{"formula": "RuIr", "sg": "Pm-3m, #221", "xc": "GGA-PBE", "atomic volume [Å³ per atom]": 14.7}
{"formula": "rhombohedral barium titanate", "measured": "volume = 12.84 Å³/atom (diffraction)", "xc": "GGA-PBE", "atomic volume [Å³ per atom]": 13.5}
{"formula": "ScPb2NbO6", "sg": "Pmm2, #25", "case": "(010) biaxial strain, ε = -3%", "xc": "GGA-PBE", "harmonic mean of the directional hole effective masses [m0]": 0.446}
{"formula": "Ta2Te3Se", "case": "sheet", "xc": "GGA-PBE", "average nearest-neighbour interatomic distance [angstrom]": 2.703, "geometric thickness (center to center of the outermost atoms) [angstrom]": 3.719, "lattice parameter along the a axis [angstrom]": 3.649, "unit-cell parameter b [angstrom]": 6.292, "mean bond length between the Ta site and its 6 nearest neighbours [angstrom]": 2.758}
{"formula": "NaCl-type rubidium iodide", "measured": "volume = 49.47 Å³/atom (diffraction)", "xc": "GGA-PBE", "atomic volume [Å³ per atom]": 52.6}
{"formula": "MgCd2SeTe2", "sg": "P3m1", "xc": "PET-MAD-S 1.6 (machine-learned potential)", "remark": "without LO-TO splitting", "highest phonon wavenumber at q = 0 (without LO–TO splitting) [1/cm]": 298}
{"formula": "Si3C", "sg": "P-4m2, #115", "xc": "r2SCAN+rVV10", "theoretical bandgap energy [eV]": 0.00}
{"formula": "LiAuReCl6", "sg": "R3, #146", "xc": "rev-vdW-DF2", "lattice parameter along the a axis [angstrom]": 6.377, "length of lattice vector c [angstrom]": 17.20, "crystallographic density D_x [g/cm3]": 4.956, "average nearest-neighbour interatomic distance [angstrom]": 2.397}
{"formula": "Rb5PCl2", "sg": "P4/mmm, #123", "xc": "GGA-PBEsol", "E_form [eV/atom]": -0.97}
{"formula": "Sn2SSe3", "sg": "P3m1", "xc": "GGA-PBE", "average DOS within approximately ±0.2 eV of the Fermi level [states/eV per atom]": 0.416}
{"formula": "Gd2RhAs3", "sg": "Pnma, #62", "xc": "PBE+U", "theoretical band gap on the k-point mesh, which may exceed the true gap (0 if below 0.1 eV) [eV]": 0.00}
{"formula": "high quartz (silica)", "measured": "SiO2 (P42/mnm): optical gap = 8.75 eV (single crystal, 290 K, optical absorption threshold)", "xc": "HSE06@PBE", "theoretical smallest valence-to-conduction band gap at the same k-point [eV]": 7.729}